formula	space group	theory	result	expt.
KGe	C2/c	HSE	computed E_g^dir 1.56 eV	-
cubic lanthanum oxybromide (LaOBr)	#198	HSEsol	computed E_g^dir 5.95 eV; mass density 5.91 g/cm³	LaOBr (P4/nmm): optical gap = 5.35 eV (powder, diffuse reflectance edge); LaOBr (PbFCl type, P4/nmm): density = 6.11 g/cm³ (X-ray density from lattice constants, X-ray diffraction)
tetragonal Tl3Bi2O4I3	#123	HSE	computed E_g^dir 2.25 eV	-
TlGaF4	P4/mbm	HSEsol	computed E_g^dir 5.41 eV; computed fundamental gap including spin–orbit effects 5.14 eV; mass density 6.65 g/cm³; energy relative to competing phases 9 meV/atom	-
CaMnSi2O6	C2/c	r²SCAN+U	computed E_g^dir 3.89 eV	-
orthorhombic SrThSnTe4	#24	HSE	computed E_g^dir 1.91 eV	-
trigonal AlSbTe	#157	r²SCANh	computed E_g^dir 2.66 eV; mass density 4.07 g/cm³	-
monoclinic CdCrO3(SO4)	#4	DFT-LDA	computed E_g^dir 2.23 eV	-
triclinic NaMoOCl5	#1	r²SCAN+rVV10	computed E_g^dir 1.04 eV	-
monoclinic ordered Hf0.5Ti0.5S3	#6	HSE06+D3	computed E_g^dir 1.51 eV; mass density 4.71 g/cm³; energy relative to competing phases 14 meV/atom	-
orthorhombic Co2AlO4	#74	r²SCAN+U	computed E_g^dir 2.42 eV	-
GeBr2Cl	C2/m	r²SCAN+D4	computed E_g^dir 3.30 eV	-
orthorhombic Li2HgCdO2BrCl	#51	GGA-PBE	computed E_g^dir 2.02 eV	-
B1 strontium sulfide	-	HSE	computed E_g^dir 3.99 eV	smallest direct gap = 4.83 eV (NaCl structure, 2 K, at X)
tetragonal Mg4TeSe2S	#121	HSE	computed E_g^dir 3.41 eV	-
orthorhombic vanadium monoxide (VO)	#57	r²SCAN	computed E_g^dir 1.78 eV	-